First-principles data

* ilmenite-type LiNbO3 (space group R-3), -2.4% biaxial strain parallel to (0001): GGA-PBE calculated bandgap 3.72 eV; vs observed: unstrained LiNbO3 (R3c): band gap 3.97 eV (optical absorption edge)
* Pb2TiTaO6 (space group P4/mmm), at p = 12 GPa: GGA-PBEsol calculated bandgap 0.00 eV
* w-BN, under biaxial strain of +1.6% in the (10-10) plane, other dimensions fixed: GW (G0W0@PBE) calculated bandgap 6.75 eV; vs observed: unstrained BN (hexagonal, P63/mmc): band gap 6.4 eV (approximate)
* SnGeSiN4 (space group Pm), -0.5% biaxial strain in the (100) plane: GGA-PBE calculated bandgap 1.45 eV
* SnGeSi6 (space group P-42m), at 2 GPa: r²SCAN calculated bandgap 0.28 eV
* TiSSe (space group P-3m1), under uniaxial strain of +2% in the [1-100] direction: revTPSS calculated bandgap 0.00 eV
* Pb4Sn2Ta2O13 (space group Imm2): HSE06@PBE calculated bandgap 2.48 eV
* Cu2CdSnO4 (space group C2/m): GGA-PBE (remark: doubtful: the gap is so narrow that the bands may be crossed or inverted) calculated bandgap 0.08 eV
* AlBP2 (space group P-3m1), at p = 8 GPa: r²SCAN calculated bandgap 0.00 eV
* Bi4Sb2Te9 (space group C2/m), under uniaxial strain of -3% in the [010] direction: PBE+D3(BJ) (remark: doubtful: the gap is so narrow that the bands may be crossed or inverted) calculated bandgap 0.10 eV
* SnSi2C3 (space group Cm), under biaxial strain of +1.5% in the (001) plane, other dimensions fixed: WC calculated bandgap 0.91 eV
* GeSi5N8 (space group Pm), under uniaxial strain of +3% in the [010] direction: GFN1-xTB (tight binding) calculated bandgap 3.83 eV
* ScPb2NbO6 (space group Pmm2), sheared by +3% between the [010] and [001] axes: WC (remark: doubtful: the cells may differ in a second way, such as a distortion that only some of them made, so their differences needn't come from the stated change) calculated bandgap 2.36 eV; vs observed: unstrained ScPb2NbO6 (alloy, Pm-3m): band gap 3.2 eV (optical absorption edge)
* HfSiO4 (space group Cmmm), -1% biaxial strain parallel to (001): GW (G0W0@PBE) calculated bandgap 3.83 eV; vs observed: unstrained HfSiO4 (amorphous): band gap 6.0 eV
* CdHg5S6 (space group Pm): PBE+D3(BJ) calculated bandgap 0.00 eV
* Li4AsH (space group I41/a), -2.25% uniaxial strain along [001]: HSE06@PBE calculated bandgap 1.54 eV